DFT results

Task: estimate the r2SCAN+rVV10 result for thallium lead copper bromide (TlPbCuBr₄) in P2₁/m.
Answer: mean atomic volume 29.4 Å³ per atom

Q: What does r2SCAN give for the Co-Ir compound CoIr₂ in I4/mmm?
A: The mean atomic volume is 13.2 Å³ per atom.

Q: What does r2SCAN give for the Ba-Ca-Ga compound BaCaGa in I4mm?
A: The mean atomic volume is 36.3 Å³ per atom.

Task: estimate the r2SCAN+rVV10 result for Bi₃TeSe₃ in P2₁/m.
Answer: mean atomic volume 32.3 Å³ per atom

Task: estimate the r2SCAN result for yttrium iridium indium boride (Y₂Ir₅InB₂) in P4/mbm.
Answer: mean atomic volume 15.0 Å³ per atom

Task: estimate the r2SCAN+rVV10 result for rubidium cadmium plutonium selenide (RbCdPuSe₃) in Cmcm.
Answer: mean atomic volume 30.4 Å³ per atom

Q: What does r2SCAN give for the La-Sc-Ga compound LaScGa₃ in Cmcm?
A: The mean atomic volume is 22.4 Å³ per atom.

Task: estimate the r2SCAN result for CsY(NH₂)₄ in C2/c.
Answer: mean atomic volume 12.6 Å³ per atom

Q: What does r2SCAN+rVV10 give for indium sulfide (In₂S₅) in C2/c?
A: The mean atomic volume is 23.9 Å³ per atom.

Task: estimate the r2SCAN result for the Mn-Fe-Co-Ga compound MnFeCo₂Ga₄ in C2/m.
Answer: mean atomic volume 12.8 Å³ per atom

Q: What does r2SCAN give for the Y-Mg-Ag-In compound YMgAgIn in F-43m?
A: The mean atomic volume is 22.5 Å³ per atom.

Task: estimate the r2SCAN+rVV10 result for Cs₈OCl₃F₃ in R-3m.
Answer: mean atomic volume 34.4 Å³ per atom

Task: estimate the r2SCAN result for Rb2AuBrF8 in Immm.
Answer: mean atomic volume 17.1 Å³ per atom

Q: What does r2SCAN+U give for Ni₅V(PO₄)₆ in R3?
A: The mean atomic volume is 11.7 Å³ per atom.

Q: What does r2SCAN+rVV10 give for NaPuGe2Br8 in P2/m?
A: The mean atomic volume is 30.9 Å³ per atom.

Task: estimate the r2SCAN result for strontium dysprosium copper oxide (SrDy₂CuO₅) in Pnma.
Answer: mean atomic volume 13.2 Å³ per atom
In the lab, it shows a volume of 13.41 Å³/atom (diffraction).